Computed values

## orthorhombic ordered Mg0.6Hg0.4BeF4 in Fddd
r2SCAN results
V/N: 10.8 Å3/atom

## trigonal NaCuI2 in P3m1
r2SCAN results
V/N: 30.7 Å3/atom

## ZrVNi4 in F-43m, (211) surface
r2SCAN results
surface energy γ: 2.40 J m-2

## tetragonal In4PbBi3 in I4/mcm, (1 1 0) surface plane
r2SCAN+rVV10 results
workfunction: 4.17 eV

## TbPtGe in Pnma
r2SCAN results
bulk modulus K: 132 GPa

## tetragonal Ca3SnTe4 in I4/mmm
r2SCAN+rVV10 results
bulk modulus K: 43 GPa

## tetragonal Au4Al3 in I4/mmm, (1 1 2) surface plane
r2SCAN results
workfunction: 4.66 eV

## hexagonal Si3N4 in P6/m
r2SCAN results
ΔH_f: -1.17 eV per atom
measured: Si3N4 (P63): formation enthalpy -828 kJ/mol (powder, 298.15 K, fluorine combustion calorimetry)

## orthorhombic Ag7Ga6Te13 in C2221
r2SCAN results
COOH adsorption energy (r2SCAN): -0.54 eV

## cubic MnCr2O4 in Fd-3m, (1 0 0) surface plane
RPBE results
H adsorption energy (RPBE): 0.42 eV

## monoclinic Ba2SnS4 in P21/c
G0W0@r2SCAN results
calculated difference between the direct and fundamental G0W0 band gaps without excitonic effects: 0.00 eV

## triclinic CuPt7Sn8Te8 in P1
r2SCAN+rVV10 results
ΔH_f: -0.49 eV per atom

## monoclinic CoNi3Pt2 in C2/m
r2SCAN results
V/N: 12.5 Å3/atom

## trigonal Al13AsP10S3 in P3
r2SCAN+rVV10 results
V/N: 20.9 Å3/atom

## tetragonal Li4AlB8 in I4/mmm
r2SCAN results
density ρ: 1.79 g cm⁻³
cohesive energy: 4.35 eV per atom
DOS at the Fermi level: 0.237 per eV per atom

## monoclinic Mg7H12F2 in P21/c, start: r²SCAN
GW (G0W0@r2SCAN) results
calculated E_g: 7.19 eV